{"compound": "C40 VSi₂", "space_group": "P6₄22", "method": "revTPSS", "compressional wave velocity v_p [km/s]": 9.23, "transverse sound velocity [km/s]": 5.79, "θ_D [K]": 819, "measured": "longitudinal speed of sound 8.76 km/s (by ultrasonic measurement), transverse speed of sound 5.54 km/s (by ultrasonic measurement), Debye temperature 660 K (calorimetric, low-temperature specific heat)"}
{"compound": "NdGaO3", "space_group": "Pnma", "method": "optB86b-vdW", "compressional wave velocity v_p [km/s]": 6.16, "transverse sound velocity [km/s]": 3.30, "θ_D [K]": 481, "measured": "Debye temperature 514.2 K (77 K, from elastic constants, ultrasonic elastic constants)"}
{"compound": "TiRh3", "space_group": "Pm-3m", "method": "optB88-vdW", "compressional wave velocity v_p [km/s]": 6.24, "transverse sound velocity [km/s]": 3.51, "θ_D [K]": 476, "measured": "Debye temperature 526 K (calorimetric)"}
{"compound": "antifluorite Mg₂Pb", "method": "RPBE", "compressional wave velocity v_p [km/s]": 3.50, "transverse sound velocity [km/s]": 2.08, "θ_D [K]": 223, "measured": "Debye temperature 274 K"}
{"compound": "K", "space_group": "Im-3m", "method": "DFT (r2SCAN)", "compressional wave velocity v_p [km/s]": 2.45, "transverse sound velocity [km/s]": 1.17, "θ_D [K]": 86.2, "measured": "longitudinal speed of sound 2600 m/s (bcc, 293 K), transverse speed of sound 1.22 km/s (293 K), Debye temperature 89 K (0 K, calorimetric)"}
{"compound": "Mg2Si", "space_group": "Fm-3m", "method": "revPBE", "compressional wave velocity v_p [km/s]": 7.58, "transverse sound velocity [km/s]": 4.79, "θ_D [K]": 560, "measured": "Debye temperature 578 K (from elastic constants, from measured elastic constants)"}
{"compound": "PdPb2", "space_group": "I4/mcm", "method": "BLYP", "compressional wave velocity v_p [km/s]": 2.39, "transverse sound velocity [km/s]": 0.880, "θ_D [K]": 97.6, "measured": "Debye temperature 147 K (single crystal, calorimetric, normal-state low-temperature specific heat)"}
{"compound": "cubic Ta", "space_group": "Im-3m", "method": "MS2", "compressional wave velocity v_p [km/s]": 4.18, "transverse sound velocity [km/s]": 1.99, "θ_D [K]": 256, "measured": "longitudinal speed of sound 4240 m/s (bcc (A2)), transverse speed of sound 2036 m/s (293 K), Debye temperature 245 K (bcc, calorimetric, approximate)"}
{"compound": "Mn2SiO4", "space_group": "Pnma", "method": "optB88-vdW", "compressional wave velocity v_p [km/s]": 6.60, "transverse sound velocity [km/s]": 3.24, "θ_D [K]": 475, "measured": "longitudinal speed of sound 6.988 km/s (olivine, single crystal, 298 K, Hill average of single-crystal constants, resonance), transverse speed of sound 3.636 km/s (olivine, single crystal, 298 K, Hill average of single-crystal constants, resonance), Debye temperature 535 K (300 K, from elastic constants)"}
{"compound": "rock-salt LiCl", "space_group": "Fm-3m", "method": "DFT (LDA)", "compressional wave velocity v_p [km/s]": 5.81, "transverse sound velocity [km/s]": 3.46, "θ_D [K]": 459, "measured": "longitudinal speed of sound 5.26 km/s (NaCl structure, polycrystal, derived from elastic constants and density, VRH average), transverse speed of sound 3.06 km/s (at 298 K), Debye temperature 422 K (calorimetric, limit T to 0 K)"}
{"compound": "cubic Eu", "space_group": "Im-3m", "method": "rev-vdW-DF2", "compressional wave velocity v_p [km/s]": 2.12, "transverse sound velocity [km/s]": 1.22, "θ_D [K]": 111, "measured": "Eu (bcc, Im-3m): Debye temperature 127 K"}
{"compound": "chalcopyrite CuInS₂", "space_group": "I-42d", "method": "SCAN", "compressional wave velocity v_p [km/s]": 4.84, "transverse sound velocity [km/s]": 2.43, "θ_D [K]": 290, "measured": "Debye temperature 273 K (calorimetric, low-temperature heat capacity)"}
{"compound": "cubic Au", "space_group": "Fm-3m", "method": "PBE+D3", "compressional wave velocity v_p [km/s]": 3.22, "transverse sound velocity [km/s]": 1.14, "θ_D [K]": 148, "measured": "longitudinal speed of sound 3240 m/s (293 K, hard drawn), transverse speed of sound 1.2 km/s (approximate), Debye temperature 165 K (low-temperature value)"}
{"compound": "tetragonal TlInTe₂", "space_group": "I4/mcm", "method": "r²SCAN+rVV10", "compressional wave velocity v_p [km/s]": 2.57, "transverse sound velocity [km/s]": 1.47, "θ_D [K]": 151, "measured": "Debye temperature 148 K (TlSe type)"}
{"compound": "CdSb-type ZnSb", "method": "revPBE", "compressional wave velocity v_p [km/s]": 3.62, "transverse sound velocity [km/s]": 2.11, "θ_D [K]": 235, "measured": "longitudinal speed of sound 4.088 km/s (polycrystal, 295 K, ultrasonic pulse-echo), transverse speed of sound 2.206 km/s (polycrystal, 295 K, ultrasonic pulse-echo), Debye temperature 248 K (orthorhombic ZnSb, single crystal, calorimetric, heat capacity)"}
{"compound": "B1 CdO", "method": "rVV10", "compressional wave velocity v_p [km/s]": 4.97, "transverse sound velocity [km/s]": 2.44, "θ_D [K]": 341, "measured": "Debye temperature 255 K (NaCl type, 298 K, diffraction, X-ray Debye-Waller factors)"}
{"compound": "CrB-type NbB", "method": "optB88-vdW", "compressional wave velocity v_p [km/s]": 8.32, "transverse sound velocity [km/s]": 5.07, "θ_D [K]": 737, "measured": "Debye temperature 566 K (calorimetric, traces of Nb3B2, low-temperature specific heat)"}
{"compound": "gadolinium gallium garnet (Gd₃Ga₅O₁₂)", "method": "r²SCAN+D4", "compressional wave velocity v_p [km/s]": 6.41, "transverse sound velocity [km/s]": 3.50, "θ_D [K]": 511, "measured": "longitudinal speed of sound 6.4 km/s (garnet, single crystal, 293 K, Hill average of single-crystal constants, adiabatic, ultrasonic pulse), transverse speed of sound 3.529 km/s (garnet, single crystal, 298 K, Hill average of single-crystal constants, adiabatic, ultrasonic pulse), Debye temperature 512 K (garnet, single crystal, from elastic constants, from measured elastic constants, Brillouin scattering)"}
{"compound": "skutterudite LaOs₄Sb₁₂", "method": "vdW-DF2", "compressional wave velocity v_p [km/s]": 3.89, "transverse sound velocity [km/s]": 2.24, "θ_D [K]": 245, "measured": "Debye temperature 270 K (single crystal, calorimetric, relaxation calorimetry)"}
{"compound": "Y3Ga5O12", "space_group": "Ia-3d", "method": "DFT-PBE", "compressional wave velocity v_p [km/s]": 6.81, "transverse sound velocity [km/s]": 3.78, "θ_D [K]": 547, "measured": "Debye temperature 585 K (garnet, from elastic constants)"}
{"compound": "hexagonal WC", "space_group": "P-6m2", "method": "optB86b-vdW", "compressional wave velocity v_p [km/s]": 7.06, "transverse sound velocity [km/s]": 4.29, "θ_D [K]": 643, "measured": "longitudinal speed of sound 6900 m/s, transverse speed of sound 4.3 km/s (ceramic, hot-pressed, 2.8 wt% W2C, about 1% porosity), Debye temperature 493 K (hexagonal, calorimetric, computed per mole of metal atoms, not per mole of all atoms, low-temperature specific heat)"}
{"compound": "V2AlC MAX phase", "space_group": "P63/mmc", "method": "vdW-DF3-opt2", "compressional wave velocity v_p [km/s]": 8.52, "transverse sound velocity [km/s]": 5.24, "θ_D [K]": 754, "measured": "longitudinal speed of sound 7.989 km/s (polycrystal, ultrasonic speeds of sound), transverse speed of sound 4913 m/s (211 MAX phase), Debye temperature 696 K (polycrystal, from elastic constants, ultrasonic speeds of sound)"}
{"compound": "hexagonal YCo₃B₂", "space_group": "P6/mmm", "method": "r²SCAN+rVV10", "compressional wave velocity v_p [km/s]": 7.33, "transverse sound velocity [km/s]": 4.37, "θ_D [K]": 653, "measured": "Debye temperature 573 K (calorimetric, specific heat)"}
{"compound": "paraguanajuatite (Bi₂Se₃)", "method": "BEEF-vdW", "compressional wave velocity v_p [km/s]": 2.16, "transverse sound velocity [km/s]": 1.24, "θ_D [K]": 111, "measured": "Debye temperature 180 K"}